ordered In0.5Ga0.5P0.75Sb0.25 (No. 1)
functional: HISS
calculated max. energy gap near EF: 0.871 eV
calculated energy of the lowest unoccupied state relative to the highest occupied state: 0.871 eV

ordered Mg0.2Cd0.8S0.6Se0.4 (No. 1), neutral V(Cd) center (site 3 of 4), 30-atom supercell
functional: r2SCAN0
remark: doubtful: the run may have ended in a false, metastable or unconverged electronic or spin state
calculated max. energy gap near EF: 1.559 eV
calculated energy of the lowest unoccupied state relative to the highest occupied state: 0.000 eV
maximum local spin moment: 0.471 Bohr magnetons

K2NaBP2 (No. 12), Ba(K) center (6-fold site), 1 out of 12
functional: r2SCANh
calculated max. energy gap near EF: 1.917 eV
calculated energy of the lowest unoccupied state relative to the highest occupied state: 0.524 eV
net μ_spin per cell: 1 Bohr magnetons
maximum local spin moment: 0.107 Bohr magnetons

In4Ga3P3As4 (No. 8)
functional: LC-ωPBE
calculated max. energy gap near EF: 5.423 eV
calculated energy of the lowest unoccupied state relative to the highest occupied state: 5.423 eV

FeGa3 (P42/mnm), Sc substituting for Ga (2-fold site), 1 in 24
functional: DD-RSH-CAM
calculated max. energy gap near EF: 0.556 eV
calculated energy of the lowest unoccupied state relative to the highest occupied state: 0.556 eV

ZrMoO4 (No. 141), substitutional vanadium on the Zr site, 1 out of 4
functional: HSE06
remark: doubtful: the run may have ended in a false, metastable or unconverged electronic or spin state
calculated max. energy gap near EF: 1.776 eV
calculated energy of the lowest unoccupied state relative to the highest occupied state: 0.000 eV
maximum local spin moment: 1.768 Bohr magnetons

post-perovskite MgGeO3 (Cmcm), Mn substituting for Mg, 1 in 6
functional: r2SCAN
calculated max. energy gap near EF: 1.698 eV
calculated energy of the lowest unoccupied state relative to the highest occupied state: 1.698 eV
measured: undoped MgGeO3 (Pbca): optical gap = 5.68 eV (polycrystal, 295 K, diffuse reflectance)

Sr3NBi (No. 194), S(N) center, 1 out of 6
functional: optPBE-vdW
calculated max. energy gap near EF: 0.364 eV
calculated energy of the lowest unoccupied state relative to the highest occupied state: 0.000 eV
measured: Sr3NBi (Pm-3m): optical gap = 0.89 eV (at an unstated temperature, by diffuse reflectance, on a powder)

Li3AlGa2O6 (No. 8), neutral V(O) center (site 3 of 4), 36-atom supercell
functional: evGW@r2SCAN
calculated max. energy gap near EF: 4.436 eV
calculated energy of the lowest unoccupied state relative to the highest occupied state: 4.436 eV

Mg2Cd4SSe5 (No. 6), Sb(Se) center (site 1 of 5), 1 out of 10
functional: DD-r2SCANH
calculated max. energy gap near EF: 0.998 eV
calculated energy of the lowest unoccupied state relative to the highest occupied state: 0.000 eV
net μ_spin per cell: 1 Bohr magnetons
maximum local spin moment: 0.371 Bohr magnetons

Mg3BN3 (No. 123), Fe(B) center, 1 out of 8
functional: HSE06
calculated max. energy gap near EF: 1.927 eV
calculated energy of the lowest unoccupied state relative to the highest occupied state: 0.000 eV
net μ_spin per cell: 5 Bohr magnetons
maximum local spin moment: 2.837 Bohr magnetons

Li3ScB2O6 (No. 14)
functional: HSE06
calculated max. energy gap near EF: 6.718 eV
calculated energy of the lowest unoccupied state relative to the highest occupied state: 6.718 eV

LiScRhSb (No. 216)
functional: PBEsol
calculated max. energy gap near EF: 0.945 eV
calculated energy of the lowest unoccupied state relative to the highest occupied state: 0.945 eV

Cs3ReO4 (No. 44), Cr(Re) center, 1 out of 4
functional: DD-r2SCANH
calculated max. energy gap near EF: 3.566 eV
calculated energy of the lowest unoccupied state relative to the highest occupied state: 3.566 eV
net μ_spin per cell: 1 Bohr magnetons
maximum local spin moment: 0.887 Bohr magnetons

TiTcPtAl (No. 216)
functional: HSE06
calculated max. energy gap near EF: 0.793 eV
calculated energy of the lowest unoccupied state relative to the highest occupied state: 0.793 eV

Ga7AlTe2Se6 (P3m1)
functional: DSH
calculated max. energy gap near EF: 1.888 eV
calculated energy of the lowest unoccupied state relative to the highest occupied state: 1.888 eV